Calculated properties

Fe4Te5 (P2/c), double counting: fixed, bands: r2scan, kelvin: 600 | r2SCAN+DMFT at 600 K with a fixed double counting, paramagnetic, with an assumed rate for phonons | electrical resistivity at 600 K from dynamical mean-field theory 447 micro-ohm cm | S(600 K) from paramagnetic DMFT -21 μV/K
(11-21) Cd4TeS3 surface (P3m1) | r2SCAN | surface energy per unit area 0.43 J m-2
GeSi5 (Pmma) | r2SCAN+rVV10 | volume 20.4 A^3/atom
(213) Cr2Zr surface (I4_1/amd) | r2SCAN | surface energy per unit area 2.04 J m-2
RhReTa2 (Fm-3m) | LDA | E_f -0.31 eV per atom
SnCo2Fe3 (P-3m1) | r2SCAN | calculated density 8.74 g/cm^3 | decomposition energy (negative if stable) 133 meV per atom | E_coh 4.46 eV per atom | electronic density of states at the Fermi level N(E_F) 0.40 per eV per atom
(021) Sc3BaTe6 surface (C2/m) | r2SCAN | surface energy per unit area 0.34 J m-2
Y2O3 (R-3) | HSE06 | volume 14.9 A^3/atom; vs experiment: Y2O3 (Ia-3): volume = 14.91 Å³/atom (diffraction)